According to SevenNet-0 (machine-learned potential), Mn3PtN (P-4m2) (remark: doubtful) has a volume of 12.3 Å³/atom. Experiment gives Mn3PtN (Pm-3m) a volume of 12.53 Å³/atom (diffraction).

At the vdW-DF3-opt2 level, In5Ga2As3Sb4 (No. 160) (remark: doubtful: it includes the strain energy of another functional's geometry) shows an energy of formation of -0.10 eV/atom.

At the DD-PBE0 level, CsHgInBr6 (No. 149) shows a calculated smallest direct gap of 4.646 eV.

According to HSE06+D3(BJ), ordered CaOBr0.5Cl0.5 (No. 12) (remark: doubtful) has a hole mass (harmonic mean over directions) of 1.714 m_e.

At the r2SCAN+rVV10 level, Ti2Cr2CN (No. 74) shows a volume of 10.5 Å³/atom.

At the HSE level, SrMn2Cl6 (No. 162) shows a net moment of 1.11 μB/atom.

According to HSE12, NiAu2Sn2 (No. 187) has a lowest optical phonon at the zone centre (negative if imaginary) of 33.26 cm⁻¹.

At the r2SCAN+rVV10 level, LiCdAs (No. 166) shows a calculated band gap of 0.35 eV.

At the GGA-PBEsol level, Rh2PdGa (No. 139) shows a phonon-limited resistivity at 300 K of 43.0 μΩ cm.

At the HISS level, ZrAgGa (No. 194) shows a calculated band gap of 0.00 eV.

According to B3PW91, ordered In0.75Al0.25Sb0.75As0.25 (No. 8) (uniaxial ε_[100] = -1.5%, ε⊥ = 0) has a calculated band gap of 0.96 eV.

At the RPA@r2SCAN level, MgGeN2 (R-3m) shows an energy of formation of 0.05 eV/atom.

At the GGA-PBEsol level, InAlS2 (C2/c) shows a volume of 23.3 Å³/atom.

According to GGA-PBEsol, Fr4Au4SeS3 (Imm2) has a hole mass (harmonic mean over directions) of 0.827 m_e, a highest zone-centre vibration of the computed cell of 337.0 cm⁻¹ and an energy of mixing from FrAuSe and FrAuS in the Cmcm structure of 0.909 meV/atom.

According to LDA, B4N2PAs (No. 156) (external pressure of 6 GPa) has a density of states within about 0.2 eV of the Fermi level of 0.065 states/eV per atom.

At the TASK level, GdTaO4 (P2/c) (+2% biaxial strain in the (001) plane) shows a largest spin moment on one atom of 6.751 μB.

According to GGA-PBEsol, ordered ZnS0.25Se0.5Te0.25 (No. 121) (remark: doubtful) has a mean electronic relative permittivity of 7.591 and a long-wavelength refractive index (mean over directions) of 2.755.

According to SOGGA, Ti2Ta3WC3 (No. 156) has a volume of 13.0 Å³/atom.

At the r2SCAN+rVV10+SOC level, ZrTi2N (No. 65) shows a density of states within about 0.2 eV of the Fermi level of 0.415 states/eV per atom and a mean Fermi velocity of 3.812 10⁵ m/s.

According to HSE, Sr3BeN2O (P4/mmm) has a bulk modulus of 81 GPa.

At the mBEEF level, AgAlSeS (No. 9) (remark: doubtful) shows a hole mass (harmonic mean over directions) of 0.778 m_e.

According to GGA-PBEsol, Hf2TiRu3Fe3Sn3 (Imm2) (on the lattice of Hf2TiRu3Fe3Ge3) (remark: without LO-TO splitting) has a top optical phonon of 306 cm-1.

According to LDA, Ge6SSeTe4 (No. 156) has a hole mass (harmonic mean over directions) of 0.324 m_e.

At the GGA-PBEsol level, RbCsAg3AuSb2 (No. 8) shows a transverse speed of sound in a polycrystal of 1.076 km/s and an elastic Debye temperature of 109.2 K.